First-principles data

crystal & symmetry & system & method & remark & result & measured \\
\hline
Sc3Pt2Ga & Immm & -0.5% biaxial strain in the (010) plane & DFT-r2SCAN & - & lattice constant a 3.535 Å; lattice constant b 4.349 Å; lattice constant c 14.60 Å; density 8.799 g/cm³; mean distance to the nearest neighbour 2.712 Å; shortest distance from Ga to its first shell of neighbours 2.802 Å & - \\
NiAs-type TiTe & P6$_{3}$/mmc & at p = 1.5 GPa & DFT-r2SCAN & - & theoretical band gap 0.00 eV & - \\
Ga$_{9}$Mn$_{3}$Y & C2/m & +3% strain applied along the [001] axis & PET-OMat-S (machine-learned potential) & - & volume 16.2 Å³/atom & - \\
CS$_{2}$ & Cmce & at p = 4 GPa & evGW0@r2SCAN & - & theoretical band gap 4.18 eV & - \\
Co$_{4}$MoHf$_{5}$ & P4/mmm & +4.5% [100]/[001] shear strain & PBEsol+DMFT & - & largest lasting moment of a d shell in the paramagnet 0.524 μB; largest instantaneous moment of a d shell 1.744 μB; mass enhancement of the quasiparticles 1.639 & - \\
AlGd$_{3}$O & P$\bar{4}$m2 & at p = 6 GPa & DFT-PBEsol & - & density of states within about 0.4 eV of the Fermi level 0.817 states/eV per atom; largest spin moment on one atom 6.898 μB & - \\
double perovskite WCa$_{3}$O$_{6}$ & - & +0.5% biaxial strain parallel to (100) & DFT-r2SCAN & - & electron effective mass 1.17 m_e & - \\
CuAl2PS2 & I-4m2 & - & DFT-PBEsol & - & volume 18.8 Å³/atom & - \\
ordered Zr$_{0.5}$Ti$_{0.5}$S$_{2}$ & P2/m & +1.5% biaxial strain parallel to (100) & DFT (LDA) & - & theoretical band gap 0.00 eV & - \\
CaHgGe & P63/mmc & - & DFT (LDA) & - & formation energy -0.56 eV/atom & - \\
VHf$_{2}$S$_{2}$Se$_{4}$ & P$\bar{3}$m1 & +1.6% strain applied along the [0001] axis & v2-sregTM & - & magnetic moment 0.12 μB/atom & - \\
MgNa$_{4}$Si$_{2}$Se$_{6}$ & C2 & -3% axial strain along [100] at fixed cross-section & DFT-r2SCAN & - & theoretical band gap 3.21 eV & unstrained MgNa4Si2Se6 (C2): band gap = 2.85 eV (UV-vis-NIR diffuse reflectance) \\
MnPd8 & I4/mmm & -0.5% biaxial strain in the (110) plane & DFT-HSE06 & - & magnetic moment 0.81 μB/atom & - \\
LaSi$_{3}$ & Pm$\bar{3}$m & - & DFT (LDA) & - & elastic constant C33 144.5 GPa; elastic constant C44 65.34 GPa; highest zone-centre vibration of the computed cell 272.5 cm⁻¹; Poisson's ratio (Hill average) 0.234; longitudinal speed of sound in a polycrystal 5.772 km/s; transverse speed of sound in a polycrystal 3.402 km/s & - \\
ordered MoSSe$_{0.5}$Te$_{0.5}$ & - & two-dimensional crystal, in-plane strain: +1.6%, biaxial & DFT-PBEsol & - & share of 589 nm light that the free film absorbs 11.07 %; share of 193 nm light that the free film absorbs 8.856 % & - \\
Ni$_{3}$PdFeCu$_{3}$ & P4mm & - & EAM (force field) & - & lowest optical phonon at the zone centre (negative if imaginary) 65.93 cm⁻¹ & - \\
IrAl2 & Fm-3m & +1% uniaxial strain along [111] & DFT (LDA) & - & volume 16.4 Å³/atom & - \\
Ca3AsBrCl2 & P4/mmm & - & DFT-PBEsol & - & volume 27.2 Å³/atom & - \\
ordered Cs$_{0.5}$Na$_{0.5}$ZnP & P4mm & - & DFT-HSE06 & - & theoretical smallest direct gap 1.244 eV & - \\
BeHgP & P6$_{3}$/mmc & - & optPBE-vdW & - & volume 18.7 Å³/atom & - \\
Co3CuMg2 & P3m1 & at 4.5 GPa & DFT-r2SCAN & - & magnetic moment 0.82 μB/atom & - \\
CsKGe2Sb2 & P3m1 & - & PET-OMat-S (machine-learned potential) & - & lowest optical phonon at the zone centre (negative if imaginary) 33.00 cm⁻¹ & - \\
Au$_{3}$Ni$_{4}$Cr & I4/mmm & - & PBEsol+DMFT & - & largest lasting moment of a d shell in the paramagnet 3.846 μB; largest instantaneous moment of a d shell 4.020 μB & - \\
C8H22N2O20 & P-1 & at 4.5 GPa & r2SCAN+D3(BJ) & doubtful & electron effective mass 6.41 m_e & - \\
Cu2HgSnSSe3 & Cm & - & SCAN & doubtful: it includes the strain energy of another functional's geometry & formation energy -0.30 eV/atom & - \\
Sc2MnGeO6 & R3 & - & PET-OMat-S (machine-learned potential) & - & bulk modulus 159 GPa & - \\
MoMg$_{3}$N$_{4}$ & Pmn2$_{1}$ & - & BLYP & - & theoretical band gap 3.15 eV & - \\
IrCoSi & P4/nmm & - & DFT-PBEsol & doubtful & bulk modulus 275 GPa & - \\
LuCuO3 & Pbcm & - & DFT-HSE06 & - & theoretical band gap 2.28 eV & - \\
Sn$_{2}$PbCaO$_{6}$ & Pmm2 & - & r2SCAN+rVV10 & doubtful: it includes the strain energy of another functional's geometry & formation energy -2.06 eV/atom & - \\
SmFe2C2 & I4/mmm & +1.5% biaxial strain in the (100) plane & MACE-MPA-0 (machine-learned potential) & - & energy relative to the unstrained cell 5.344 meV/atom; mean in-plane stress, positive in tension 4.794 GPa & - \\
Cd$_{2}$Pd$_{5}$Ag & I4/mmm & - & PBEsol+SOC & - & density of states within about 0.2 eV of the Fermi level 0.634 states/eV per atom & - \\